DFT results

At the HSE06 level, RbAgSe (space group No. 194) shows a theoretical E_g (direct) of 1.043 eV.
According to HSE06+D3(BJ), AlGaTe2 (space group No. 8) has a theoretical E_g (direct) of 1.924 eV.
According to MS1, Sc4AlN5 (space group I4/m) has a theoretical E_g (direct) of 1.623 eV.
According to CAM-B3LYP, ZnS (space group P63mc) has a theoretical E_g (direct) of 5.999 eV. In experiments on ZnS (sphalerite, F-43m), the band gap is 3.6 eV.
At the optB86b-vdW level, In2SSe2 (space group R-3m) (remark: doubtful: the gap is so narrow that the bands may be crossed or inverted) shows a theoretical E_g (direct) of 0.436 eV.
At the r2SCAN+D4 level, ThOHCl (space group No. 166) shows a theoretical E_g (direct) of 4.467 eV.
At the LC-ωPBE level, ZrRu2Si (space group Fm-3m) (-2% uniaxial strain along [001]) shows a theoretical E_g (direct) of 4.906 eV.
According to DD-r2SCANH, MgYScHfO6 (space group No. 146) (ε_biax = -3.6% in the (0001) plane, all other strains zero) has a theoretical E_g (direct) of 7.672 eV.
According to HSE06, Pd2Se2IBr3 (space group Pm) (on the lattice of Pd2Te2IBr3) has a theoretical E_g (direct) of 1.015 eV.
At the SCAN+rVV10 level, BaRhO6I (space group No. 149) (under +2.25% shear between [11-20] and [0001]) shows a theoretical E_g (direct) of 2.185 eV.
At the WC level, ScAlN2 (space group No. 123) (+3.6% equibiaxial strain in (001)) shows a theoretical E_g (direct) of 0.631 eV.
At the r²SCAN level, BaS3 (space group P-421m) (+1.5% biaxial strain in the (001) plane) shows a theoretical E_g (direct) of 1.787 eV. In the lab, BaS3 (P-421m) shows an optical gap of 2.6 eV (give or take 0.1, at room temperature, from a Tauc plot of transmittance, on a polycrystalline film).
At the r2SCAN-L level, AgBi3O6 (space group No. 10) shows a theoretical E_g (direct) of 0.743 eV.
At the HSE12 level, NaBrF2 (space group No. 194) (lattice fixed to that of NaClF2) shows a theoretical E_g (direct) of 3.607 eV.
According to LDA, AlN (space group Fm-3m) has a theoretical E_g (direct) of 6.007 eV. As measured, AlN (F-43m) has a smallest direct gap of 5.93 eV (film, spectroscopic ellipsometry).
At the DD-PBE0 level, Te4AsP3Se2 (space group No. 8) shows a theoretical E_g (direct) of 0.643 eV.
At the LDA level, Cu2ZnBr4 (space group P-42m) (at 3 GPa) shows a theoretical E_g (direct) of 1.046 eV.
At the mBEEF level, SnS (space group P3m1) shows a theoretical E_g (direct) of 1.762 eV. In the lab, SnS (orthorhombic, Pnma) shows a smallest direct gap of 1.3 eV (bulk).
According to HSE06, Ge3SnTe4 (space group R-3m) has a theoretical E_g (direct) of 0.365 eV.
According to TPSS, HgZn4S3Te2 (space group No. 44) has a theoretical E_g (direct) of 0.537 eV.
According to DD-PBE0, GaAl4P5 (space group No. 82) (-0.5% equibiaxial strain in (110)) has a theoretical E_g (direct) of 2.762 eV.
At the r2SCANh level, AgZn2InO4 (space group No. 121) (-3% [110] uniaxial strain, lateral dimensions fixed) shows a theoretical E_g (direct) of 0.880 eV, an elastic strain energy of 6.761 meV atom⁻¹ and a longitudinal stress in uniaxial tension (+) or compression (−) of -5.316 GPa.
At the HSE06 level, Mg3BN3 (space group No. 176) (under an applied pressure of 9 GPa) shows a theoretical E_g (direct) of 4.094 eV.
At the LC-ωPBE level, TeBr3 (space group No. 8) (under an applied pressure of 1 GPa) shows a theoretical E_g (direct) of 7.300 eV.
According to HSE06, RbBa2TaO5 (space group No. 71) (-1.6% equibiaxial strain in (010)) has a theoretical E_g (direct) of 4.968 eV.
At the HSE03 level, Sc3AsS2Se4 (space group No. 8) (+2.25% [010] uniaxial strain, lateral dimensions fixed) shows a theoretical E_g (direct) of 1.525 eV.
According to DD-RSH-CAM, Ba3OSe2 (space group No. 164) (lattice fixed to that of Ba3OS2) has a theoretical E_g (direct) of 3.322 eV.
At the HSE06 level, TaRu2In (space group Fm-3m) (remark: doubtful) shows a theoretical E_g (direct) of 0.496 eV.
According to HSE06, KAsF6 (space group No. 148) (lattice fixed to that of KPF6) has a theoretical E_g (direct) of 8.292 eV.
At the r²SCAN level, BeZn3Se2Te2 (space group Pmm2) shows a theoretical E_g (direct) of 1.888 eV.
According to LDA, InGa2P2As (space group No. 119) has a theoretical E_g (direct) of 0.530 eV.
According to M05-2X, Mg3Te2S (space group Cc) has a theoretical E_g (direct) of 5.196 eV.